compound & symmetry & case & experiment & method & remark & result \\
\hline
lanthanum oxysulfate & #15 & - & Debye temperature 360 K (powder, calorimetric, common value for Y, La, Eu compounds, ±50 K) & r2SCAN+D4 & - & v$_{L}$ 5.58 km/s; speed of sound (shear) 2.79 km/s; Debye characteristic temperature 389 K \\
NaInSe$_{2}$ & #166 & - & volume 23.79 Å³/atom (diffraction) & SCAN & - & volume 23.8 Å^3/atom \\
cuprostibite (dicopper antimonide) & - & - & a = 4, c = 6.092 Å (tetragonal) & PBE+D3 & - & lattice parameter a 3.944 Å; unit-cell edge length c 6.067 Å \\
brannerite-type magnesium metavanadate & - & - & volume 11.28 Å³/atom (diffraction) & AM05 & it relaxed far from the starting structure & volume 13.5 Å^3/atom \\
perovskite potassium cobalt fluoride & #221 & - & ordered moment 3.3 μB (perovskite, for Co) & MS2 & - & Co spin magnetic moment m$_{s}$ 2.55 Bohr magnetons \\
scheelite-type PbWO4 & I41/a & - & static permittivity 21.4 (ceramic, microwave frequency) & B3LYP & - & static dielectric constant ε$_{0}$ 37.7 \\
YNiC2 & Amm2 & - & YNiC2 (Cm): Debye temperature 620 K (polycrystal, calorimetric, relaxation calorimetry) & vdW-DF3-opt2 & - & v$_{L}$ 7.11 km/s; speed of sound (shear) 4.14 km/s; Debye characteristic temperature 592 K \\
AlB2-type uranium diboride & - & - & volume 11.28 Å³/atom (diffraction) & hybrid DFT (HSE06) & - & volume 11.1 Å^3/atom \\
CsBiGeS$_{4}$ & #14 & - & CsBiGeS4 (monoclinic): band gap 2.28 eV & r2SCAN-L & - & calculated E$_{g}$ 2.10 eV \\
LuCo$_{3}$ & #166 & - & - & DFT (PBE) & - & magnetic moment per atom 0.92 μB per atom \\
dhcp lanthanum & #194 & - & - & DFT (PBE) & - & C$_{33}$ 52.2 GPa; C$_{44}$ 14.0 GPa; C$_{66}$ 15.1 GPa \\
smithsonite (ZnCO3) & R-3c & - & volume 9.39 Å³/atom (diffraction) & MACE-MPA-0 (a learned potential that was trained on PBE), at its own relaxed structure and not DFT's & - & volume 9.9 Å^3/atom \\
AlB2-type holmium diboride & - & - & a = 3.281, c = 3.811 Å (hexagonal) & DFT (PBE) & - & lattice parameter a 3.281 Å; unit-cell edge length c 3.835 Å \\
α-NiS & P63/mmc & - & bulk modulus 156 GPa (NiAs type, diamond-anvil powder XRD) & rev-vdW-DF2 & - & bulk modulus B 143 GPa \\
m-lithium zirconate & - & - & - & BLYP & - & volume 10.8 Å^3/atom \\
K$_{3}$Nb$_{2}$AsSe$_{11}$ & #9 & - & - & BEEF-vdW & - & calculated minimum direct band gap 1.30 eV \\
gallium trichloride & #12 & - & volume 29.31 Å³/atom (diffraction) & DFT (r2SCAN) & - & volume 32.0 Å^3/atom \\
KInS$_{2}$ & #15 & - & - & vdW-DF-cx & - & calculated E$_{g}$ 2.15 eV \\
perovskite barium zirconium sulfide & #62 & at the r2SCAN+rVV10 geometry & band gap 1.7 eV (distorted perovskite, powder, photoluminescence and diffuse reflectance) & LC-ωPBE & - & calculated minimum direct band gap 6.33 eV \\
wolframite InTaO4 & P2/c & - & - & r2SCAN+D4 & - & calculated minimum direct band gap 4.48 eV \\
Ca3Fe2Si3O12 & Ia-3d & - & - & r2SCAN+U & in its own antiferromagnetic order & magnetic moment per atom 0.00 μB per atom \\
β-cesium sulfate & - & - & volume 20.00 Å³/atom (diffraction) & DFT (PBE) & - & volume 21.5 Å^3/atom \\
Er$_{2}$CdS$_{4}$ & #227 & - & optical gap 1.8 eV (spinel, approximate, optical absorption) & HSEsol & 4f levels left out & calculated E$_{g}$ 1.96 eV \\
cesium silver bismuth bromide double perovskite & - & - & - & r2SCAN+D3 & - & volume 35.8 Å^3/atom \\